Task: estimate the r²SCAN+rVV10 result for Cu2C6N5H4Br [Cc].
Answer: atomic volume 11.2 Å^3/atom
In experiments on it, the volume is 11.77 Å³/atom (293 K, diffraction).

Q: What does DFT-r2SCAN give for MnOs3 [P63/mmc]?
A: The atomic volume is 13.6 Å^3/atom.